{"formula": "MoCrRh6", "sg": "P4/mmm", "xc": "r2SCAN+SOC", "magnetocrystalline anisotropy coefficient [MJ/m³]": -0.087, "anisotropy energy E_ani [meV per magnetic atom]": -0.060}
{"formula": "K2AuH3", "sg": "C2/c", "xc": "DFT-r2SCAN", "Au quadrupolar coupling constant CQ (absolute value) [MHz]": 1036, "highest zero-field quadrupole resonance frequency of the Au nuclei [MHz]": 544}
{"formula": "WMo2Te4Se2", "sg": "P3m1", "case": "conduction-band electrons", "xc": "HSE06+SOC", "peak relaxation-time-normalized power factor at room temperature [×10¹⁰ W/(m K² s)]": 5.5, "peak relaxation-time-normalized power factor at 600 K [×10¹⁰ W/(m K² s)]": 14, "peak relaxation-time-normalized power factor at 900 K [×10¹⁰ W/(m K² s)]": 22}
{"formula": "Nb2O2(Se2O5)(SeO3)2", "sg": "Pc", "case": "point defect W_Nb, 2a site (0, 0.0, 0), most favorable growth conditions for the defect", "xc": "r2SCAN with HSE06 band edges", "formation energy (EF = Eg/2) [eV]": 0.58}
{"formula": "ErSi/AlGaN2(000-1) interface", "xc": "DFT-r2SCAN", "interfacial energy per unit area (γ_int) [J m⁻²]": 0.66}
{"formula": "Ca3Au2Al9", "sg": "Immm", "xc": "DFT-r2SCAN", "Au-site Vzz [×10²¹ V/m²]": -8.01, "EFG asymmetry parameter η at the Au site": 0.69, "Au quadrupolar coupling constant CQ (absolute value) [MHz]": 106, "highest zero-field quadrupole resonance frequency of the Au nuclei [MHz]": 57.1}
{"formula": "CuPt-ordered InGaAs2", "xc": "r2SCAN+rVV10", "square root of the per-axis mean-square displacement (MSD) of In at 298 K [Å]": 0.113, "square root of the per-axis mean-square displacement (MSD) of Ga at 298 K [Å]": 0.104, "square root of the per-axis mean-square displacement (MSD) of As at 298 K [Å]": 0.101}
{"formula": "Cu4Mo5O17", "sg": "P-1", "xc": "DFT-r2SCAN", "effective mass of the electron polaron [m₀]": 5.9}
{"formula": "Pt2B", "sg": "Fddd", "xc": "DFT-r2SCAN", "Pt-site Vzz [×10²¹ V/m²]": 5.10, "EFG asymmetry parameter η at the Pt site": 0.95}
{"formula": "FrPoF6", "sg": "R-3m", "xc": "DFT-r2SCAN", "NN Po–F separation [Å]": 2.05, "NN Fr–F separation [Å]": 3.17}
{"formula": "Ag6AuZn5", "sg": "Immm", "case": "Au-197 Moessbauer spectrometry", "xc": "DFT-r2SCAN", "Au quadrupole splitting [mm/s]": -0.30, "Au-site Vzz [×10²¹ V/m²]": -2.56, "EFG asymmetry parameter η at the Au site": 0.85}
{"formula": "Zr2Ir", "sg": "I4/mcm", "xc": "DFT-r2SCAN", "Ir quadrupolar coupling constant CQ (absolute value) [MHz]": 305, "highest zero-field quadrupole resonance frequency of the Ir nuclei [MHz]": 153}
{"formula": "Sc5Mg2Co2Pd", "sg": "P4/mbm", "xc": "DFT-r2SCAN", "mean spins by Hirshfeld partitioning (Co) [μB]": 0.69}
{"formula": "Cs2NaNiCl6", "sg": "P-3m1", "xc": "DFT-HSE06", "calculated VBM–CBM gap [eV]": 0.23}
{"formula": "BiNiUO6", "sg": "P-3", "xc": "r2SCAN+U shifted to the HSE06 gap", "direct absorption coefficient at 589 nm [per μm]": 8.2}
{"formula": "BaYAu2Ge2", "sg": "P-3m1", "xc": "DFT-r2SCAN", "Ge quadrupolar coupling constant CQ (absolute value) [MHz]": 4.47, "highest zero-field quadrupole resonance frequency of the Ge nuclei [MHz]": 0.744}
{"formula": "olivine Mn2GeS4", "case": "point defect V_Ge (q = 0), μ_Ge at the Ge-rich limit", "xc": "DFT-r2SCAN", "remark": "ends as Mn on Ge's site beside a vacancy of Mn", "formation energy E_f [eV]": 2.84}
{"formula": "Na2CdOsO6", "sg": "P21/c", "xc": "DFT-r2SCAN", "Os-site Vzz [×10²¹ V/m²]": -0.54, "EFG asymmetry parameter η at the Os site": 0.97, "Os quadrupolar coupling constant CQ (absolute value) [MHz]": 11.2, "highest zero-field quadrupole resonance frequency of the Os nuclei [MHz]": 6.40}
{"formula": "NaSm3SiS7", "sg": "P63", "xc": "DFT-r2SCAN", "effective mass of the hole polaron [m₀]": 3.0}
{"formula": "Ca5Te4Se", "sg": "Immm", "xc": "HSE06+SOC", "intrinsic Seebeck coefficient along the a axis at 900 K [μV/K]": -178, "intrinsic Seebeck coefficient along the b axis at 900 K [μV/K]": -364, "undoped c-axis Seebeck coefficient at 900 K [μV/K]": -396}
{"formula": "Sr2Au6Ga", "sg": "Fm-3m", "case": "Au-197 Moessbauer spectrometry", "xc": "DFT-r2SCAN", "Au quadrupole splitting [mm/s]": -1.76, "Au-site Vzz [×10²¹ V/m²]": -16.6, "EFG asymmetry parameter η at the Au site": 0.00}
{"formula": "La3Au3Sb4", "sg": "I-43d", "xc": "GW (G₀W₀@r2SCAN)", "calculated VBM–CBM gap [eV]": 0.86, "observed": "band gap 0.15 eV (polycrystal, optical reflectivity)"}
{"formula": "La2Zr2O7(110)/Bi2Sn2O7(110) junction", "xc": "r2SCAN+rVV10 with HSE06 band edges", "Ec(La2Zr2O7) - Ec(Bi2Sn2O7) [eV]": 1.54}
{"formula": "KCaMoF6", "sg": "P-31c", "xc": "r2SCAN+SOC", "magnetocrystalline anisotropy coefficient [MJ/m³]": 0.72, "anisotropy energy E_ani [meV per magnetic atom]": 0.71, "anisotropy field [T]": 8.2, "hardness parameter κ": 4.30, "theoretical maximum energy product [kJ/m³]": 10}
{"formula": "Ca2Ag2F7", "sg": "C2/m", "xc": "DFT-r2SCAN", "spin-wave stiffness [meV Å²]": 157, "exchange stiffness constant [pJ/m]": 0.38}
{"formula": "K2HgI3Br", "sg": "Ama2", "xc": "r2SCAN+rVV10", "Hg-site Vzz [×10²¹ V/m²]": 11.1, "EFG asymmetry parameter η at the Hg site": 0.09, "Hg quadrupolar coupling constant CQ (absolute value) [MHz]": 104, "highest zero-field quadrupole resonance frequency of the Hg nuclei [MHz]": 52.1}
{"formula": "Bi2Se3 on antimonene", "xc": "HSE06 with a spin-orbit shift", "remark": "unreliable, as it has next to no gap", "calculated band gap Eg of antimonene [eV]": 1.466, "calculated band gap Eg of Bi2Se3 [eV]": 0.792}
{"formula": "MnCoRuGe", "sg": "F-43m", "xc": "r2SCAN+SOC", "orbital magnetic moment of manganese with spins along [1 −1 1] [μB]": 0.022, "orbital magnetic moment of cobalt with spins along [1 −1 1] [μB]": 0.040, "orbital magnetic moment of manganese with spins along [110] [μB]": 0.022}
{"formula": "a-Si-La-O-N (cation ratio Si:La = 69:31, N/(N+O) = 0.25)", "xc": "r2SCAN+U with HSE06's shift", "remark": "a learned potential made the glass", "calculated Tauc gap [eV]": 4.951, "index of refraction at 633 nm": 1.833}
{"formula": "YPtIn5", "sg": "P4/mmm", "xc": "DFT-r2SCAN", "Pt-site Vzz [×10²¹ V/m²]": 2.44, "EFG asymmetry parameter η at the Pt site": 0.00}
{"formula": "Ca0.7Nb0.3O1.45/InGaP2", "xc": "DFT-r2SCAN", "remark": "a learned potential made the glass; this method failed its lab check", "gate dielectric density [g/cc]": 3.443, "high-frequency dielectric constant of the insulator": 3.365}
{"formula": "Mg1.25Ni0.75V2O7", "sg": "P21/c", "case": "random-alloy phase", "xc": "r2SCAN+U", "mixing enthalpy ΔH_mix [meV/atom]": 0.1, "interaction parameter Ω [eV per shared site]": 0.002, "spin magnetisation per atom [Bohr magnetons per atom]": 0.00}